Simulation summary

formula	symmetry	case	functional	result	experiment
SrMgZnN2	P3, no. 143	gap: HSE06, wavelength: 193, period: 100, width: 27, height: 150	r2SCAN with the gap of HSE06, with independent particles	refractive index n of the film at 193 nm 2.19; thin-film extinction coefficient (k) at λ = 193 nm 1.19	-
Y2TeI2	R-3m, no. 166	-	r2SCAN+rVV10	volume per atom 34.1 Å³ per atom	-
rock-salt ScN	Fm-3m	-	r2SCAN	density ρ 4.30 g/cm3; energy relative to competing phases -280 meV per atom; cohesive energy (E_coh) 6.59 eV per atom	density 4.21 g/cm³ (B1), cohesive energy 6.7 eV per atom (rock-salt)
CsScBr4	P21/c	-	HSE06	calculated bandgap energy 4.55 eV	-
Ag7TlSe	P4/nmm, no. 129	-	r2SCAN with the coupling to phonons	electronic heat capacity coefficient γel (r2SCAN functional) 7.80 mJ/(mol K²)	-
ordered Na0.5Li0.5MoOBrF4	P-1, no. 2	-	r2SCAN	ε∞ (r2SCAN) 2.92	-
mercury(I) tungstate (Hg2WO4)	C2/c, no. 15	(24-1)-oriented surface	r2SCAN	surface energy 0.32 J m-2	-
In2AsP	P-4m2	temperature: 300	Boltzmann equation in PET-MAD, on a structure that the potential relaxed and DFT didn't	MLIP-BTE ⟨κ_lat⟩ at room temperature 37.18 W/m-K; κL along the highest-κL direction (BTE, MLIP, 300 K) 38.37 W/m-K; lattice thermal conductivity along the least conductive direction at room temperature (BTE, machine-learned potential) 34.81 W/m-K; highest-to-lowest directional ratio of lattice thermal conductivity κl at room temperature obtained by solving the BTE with a machine learning potential (MLP) 1.10; MLIP-BTE average κ_lat at room temperature with no isotope scattering 37.26 W/m-K; average fractional linewidth Γ/ω at room temperature from the phonon BTE with an ML potential 0.97 %	-
CuZnSe2	P3m1, no. 156	pH: 7	a Pourbaix diagram (r2SCAN, with tabulated energies of ions and oxides)	aqueous decomposition free energy ΔG_pbx at 1.23 V and pH 7 2.35 eV per atom; mole fraction of constituent elements other than O and H leached or evolved as gas at 1.23 V, pH 7 75 %; PBR based on oxygen-containing solid products (pH 7, 1.23 V) 0.2	-
Ni12O13	R-3	-	HSE06	density ρ 6.52 g/cm3; energy relative to competing phases 98 meV per atom	-
ZnBe3Se4	I-42m, no. 121	-	HSE06	magnetization M 0.00 μB/atom	-
copper manganese arsenide (MnCuAs)	Pnma, no. 62	-	r2SCAN	magnetization M 0.00 μB/atom	-